{"formula": "Na2AgCrO3", "sg": "P-1, triclinic", "xc": "r2SCAN", "largest atomic spin magnetic moment [Bohr magnetons]": 2.860}
{"formula": "WHfV2O8", "sg": "Cmmm, orthorhombic", "case": "ferromagnetic (001) sheets with alternating magnetization", "xc": "LDA", "magnetic moment per atom [μ_B/atom]": 0.00}
{"formula": "Nb4BPTe2", "sg": "P-3m1, trigonal", "case": "+0.75% (0001) biaxial strain", "xc": "PBE", "lattice parameter a [Å]": 3.635, "lattice constant c [Å]": 12.75, "volumetric mass density [g/cm^3]": 7.612, "average nearest-neighbor distance ⟨d_NN⟩ [Å]": 2.521, "shortest center-to-vertex distance in the P coordination polyhedron [Å]": 2.430, "largest P–ligand distance in the first coordination shell [Å]": 2.430}
{"formula": "YInAlN3", "sg": "P3m1, trigonal", "xc": "GW (G0W0 from PBE)", "theoretical E_gap [eV]": 2.29}
{"formula": "LiSbSe2", "sg": "Cm, monoclinic", "xc": "PBE", "remark": "doubtful: the gap is so narrow that the bands may be crossed or inverted", "theoretical E_g^dir [eV]": 0.054}
{"formula": "rhombohedral indium(III) oxide", "xc": "PBEsol", "mean atomic volume [A^3/atom]": 12.8, "expt.": "volume = 12.61 Å³/atom (diffraction)"}
{"formula": "Mg3MnAl9Si5", "sg": "P-62m", "xc": "PBE", "largest atomic spin magnetic moment [Bohr magnetons]": 0.000}
{"formula": "RhCuAl4", "sg": "I422, tetragonal", "case": "+1.2% uniaxial deformation along [001]", "xc": "PBEsol", "uniaxial stress (tension positive) [GPa]": 1.754}
{"formula": "AgInS2", "sg": "P3m1", "case": "on the lattice of AgInSe2", "xc": "PBE+D3(BJ)", "remark": "doubtful", "average Fermi velocity [10⁵ m/s]": 2.237}
{"formula": "Hf2ZrCN2", "sg": "C2, monoclinic", "case": "-2.4% (001) biaxial strain", "xc": "PBE", "mean atomic volume [A^3/atom]": 11.7}
{"formula": "MnFeC2O6", "sg": "R-3, rhombohedral", "xc": "PBE", "mean atomic volume [A^3/atom]": 10.2}
{"formula": "PbSnTe2", "sg": "P4/mmm, tetragonal", "case": "-0.75% uniaxial deformation along [100]", "xc": "vdW-DF", "mean atomic volume [A^3/atom]": 37.0}